Calculations on a neutral Ga vacancy in Ca2GaSn (Amm2) (28-atom cell) with PBEsol yield a displacement d_max of the most displaced host atom of 0.108 Å. With PET-MAD-S 1.6 (machine-learned potential), we obtain for La4Mg3Zn (Im-3m) a transverse wave speed c_T in a polycrystalline solid of 1.794 km/s and a Θ_D (elastic) of 191.4 K. Measurements on InN (P63mc) find an electron affinity of 5.8 eV (approximate). Calculations on the (110) surface of cubic InN (thickness t = 7.1 Å) with PBEsol yield an electron affinity of 4.69 eV. With SCAN, we obtain for a neutral Sc vacancy in Sc2CO (R-3m) (calculated in a cell of 28 atoms) an electronic density of states near the Fermi level (within about 0.4 eV) of 0.310 states/eV per atom. With r2SCAN, we obtain for the (110) surface of tetragonal SiS2 (thickness t = 13.3 Å) an electron affinity of 4.21 eV. Calculations on SnGeSi4O12 (C2) with PBEsol yield a mean atomic volume of 13.5 Å³/atom. Calculations on the (010) surface of Ga2GeSiO7 (Cm) (thickness t = 12.2 Å) with PBE+D3(BJ) yield an E_surf of 1.55 J/m². Calculations on NiIr3 (Pm-3m) with PBEsol yield a Θ_D (elastic) of 410.5 K. With HSE06, we obtain for the (010) surface of YScInN3 (Imm2) (thickness t = 7.1 Å) an IP of 4.38 eV. With PET-OMat-S (machine-learned potential), we obtain for GaBAl6P8 (P1) a polycrystalline longitudinal sound velocity of 7.773 km/s, a transverse wave speed c_T in a polycrystalline solid of 4.520 km/s and a Θ_D (elastic) of 554.1 K. Experimentally, K2PdC2 (P-3m1) has an optical gap of 2.55 eV (at the absorption edge's inflection point, at an unstated temperature, by diffuse reflectance, on a powder). Calculations on the (11-20) surface of K2PdC2 (P-3m1) (thickness t = 5.2 Å) with PBE yield a calculated energy gap of 0.95 eV. With vdW-DF-C09, we obtain for the (111) surface of L12 Ni3Fe (Pm-3m) (thickness t = 4.1 Å) a magnetization M of 1.19 Bohr magnetons per atom. As measured, Si3N4 (phase not stated) has a mean surface energy of 1.8 J/m² (powder, clean, not oxidised). With PBEsol, we obtain for the (0001) surface of beta-Si3N4 (thickness t = 5.8 Å) an E_surf of 2.79 J/m². In the lab, Ba2PdO3 (Immm) shows a = 3.836, b = 4.08, c = 13.335 Å (diffraction, on the paper's own axes). With PBE, we obtain for Ba2PdO3 (Immm) an a-axis length of 3.874 Å, a lattice parameter b of 4.134 Å, a unit-cell parameter c of 13.37 Å, a D_calc of 6.655 g/cm3, a mean nearest-neighbour distance of 2.269 Å and a shortest interatomic distance of 2.067 Å. Calculations on a Ca dopant on a Sc site (site 2 of 2) in Sc4InN5 (R-3m) (doped with 25% calcium) with LDA (remark: doubtful) yield a cell spin magnetic moment of 0.336 μ_B and a maximum spin magnetic moment on a single atom of 0.130 μ_B. Calculations on the (001) surface of rock salt LiCl (thickness t = 7.7 Å) with LDA yield an electron affinity of 1.63 eV.